{"formula": "TiTe2", "sg": "P63/mmc", "xc": "vdW-DF3-opt2", "density of states within about 0.2 eV of the Fermi level [states/eV per atom]": 0.797}
{"formula": "AlAgAu₂", "sg": "P4/mmm", "case": "same cell size and shape as Au₂AgZn", "xc": "WC", "density of states within about 0.2 eV of the Fermi level [states/eV per atom]": 0.252, "mean Fermi velocity [10⁵ m/s]": 10.39}
{"formula": "Ni₂HfSi₂", "sg": "I4/mmm", "case": "under uniaxial strain of -2% in the [001] direction", "xc": "MS-B86bl", "density of states within about 0.2 eV of the Fermi level [states/eV per atom]": 0.466, "energy relative to the unstrained cell [meV/atom]": 2.336, "uniaxial stress, positive in tension [GPa]": -3.141}
{"formula": "Ni₂W", "sg": "P6/mmm", "xc": "HSE06", "density of states within about 0.2 eV of the Fermi level [states/eV per atom]": 0.505, "mean Fermi velocity [10⁵ m/s]": 6.533, "shear modulus (Hill average) [GPa]": 102.4, "Young's modulus (Hill average) [GPa]": 273.8, "elastic constant C11 [GPa]": 450.6, "elastic constant C12 [GPa]": 232.1}
{"formula": "CoTiGe", "sg": "P6̄2m", "xc": "r²SCAN+rVV10", "density of states within about 0.2 eV of the Fermi level [states/eV per atom]": 0.588, "spin polarisation near the Fermi level [%]": 12.81, "largest spin moment on one atom [μB]": 0.638}
{"formula": "Zn₄NaAs₃", "sg": "R3̄m", "xc": "optB86b-vdW", "density of states within about 0.2 eV of the Fermi level [states/eV per atom]": 0.051}
{"formula": "MnLaSi", "sg": "P4/nmm", "measured": "ordered moment = 3.27 μB (powder, for Mn, 1.4 K, neutron diffraction)", "xc": "rSCAN", "density of states within about 0.2 eV of the Fermi level [states/eV per atom]": 0.547, "spin polarisation near the Fermi level [%]": -75.22, "largest spin moment on one atom [μB]": 2.448}
{"formula": "CuAu", "sg": "Pmmn", "xc": "HSE06", "density of states within about 0.2 eV of the Fermi level [states/eV per atom]": 0.208, "mean Fermi velocity [10⁵ m/s]": 13.40}
{"formula": "AlNb₂Zr", "sg": "P4/mmm", "xc": "MS0", "density of states within about 0.2 eV of the Fermi level [states/eV per atom]": 0.991}
{"formula": "Co2HfSi2", "sg": "I4/mmm", "case": "+3.6% shear strain between [100] and [001]", "xc": "LAK", "density of states within about 0.2 eV of the Fermi level [states/eV per atom]": 0.387}
{"formula": "PdGeTe₄", "sg": "P2/m", "xc": "HSE06", "density of states within about 0.2 eV of the Fermi level [states/eV per atom]": 0.434}
{"formula": "InPdCu", "sg": "C2/m", "case": "same cell size and shape as PtPdIn", "xc": "SG4", "density of states within about 0.2 eV of the Fermi level [states/eV per atom]": 0.399}
{"formula": "Sn₂CdAs₂", "sg": "R3̄m", "case": "[112̄0]–[11̄00] shear strain: +4.5%", "xc": "HSE06", "density of states within about 0.2 eV of the Fermi level [states/eV per atom]": 0.250, "energy relative to the unstrained cell [meV/atom]": 4.319, "shear stress [GPa]": 1.300}
{"formula": "ordered Nb₀.₅Ta₀.₅Mo₂", "sg": "Cmmm", "case": "[100]–[001] shear strain: +3%", "xc": "PBEsol", "density of states within about 0.2 eV of the Fermi level [states/eV per atom]": 0.447, "energy relative to the unstrained cell [meV/atom]": 6.796, "shear stress [GPa]": 4.488}
{"formula": "TaZr₃N₄", "sg": "Pmm2", "xc": "HSE06", "density of states within about 0.2 eV of the Fermi level [states/eV per atom]": 0.289}
{"formula": "WAg2Cu", "sg": "P4/mmm", "xc": "WC", "remark": "doubtful", "density of states within about 0.2 eV of the Fermi level [states/eV per atom]": 0.583, "mean Fermi velocity [10⁵ m/s]": 4.446}
{"formula": "ordered Ti₀.₅Zr₀.₅GeSi", "sg": "F222", "xc": "HSE06", "density of states within about 0.2 eV of the Fermi level [states/eV per atom]": 0.298}
{"formula": "HfCuGe", "sg": "P63/mmc", "xc": "WC", "density of states within about 0.2 eV of the Fermi level [states/eV per atom]": 0.366}
{"formula": "TiO", "sg": "P6̄2m", "case": "biaxially strained by -1.6% in the (101̄0) plane", "xc": "MGGAC", "density of states within about 0.2 eV of the Fermi level [states/eV per atom]": 0.087}
{"formula": "HgSbP", "sg": "R3m", "case": "on the lattice of HgAsP", "xc": "LDA", "density of states within about 0.2 eV of the Fermi level [states/eV per atom]": 0.320, "mean Fermi velocity [10⁵ m/s]": 4.712}
{"formula": "SrAgIn2", "sg": "R3m", "xc": "WC", "density of states within about 0.2 eV of the Fermi level [states/eV per atom]": 0.395, "mean Fermi velocity [10⁵ m/s]": 7.239}
{"formula": "CuCoSr₂", "sg": "R3m", "xc": "r²SCAN", "remark": "doubtful: the cell isn't fully relaxed", "density of states within about 0.2 eV of the Fermi level [states/eV per atom]": 0.696, "mean Fermi velocity [10⁵ m/s]": 3.022, "spin polarisation near the Fermi level [%]": -30.12, "largest spin moment on one atom [μB]": 1.872}
{"formula": "Pd₂MoZr₃Si₃", "sg": "Amm2", "xc": "HSEsol", "density of states within about 0.2 eV of the Fermi level [states/eV per atom]": 0.312}
{"formula": "ScYSi", "sg": "I4/mmm", "xc": "PBEsol+SOC", "density of states within about 0.2 eV of the Fermi level [states/eV per atom]": 1.303}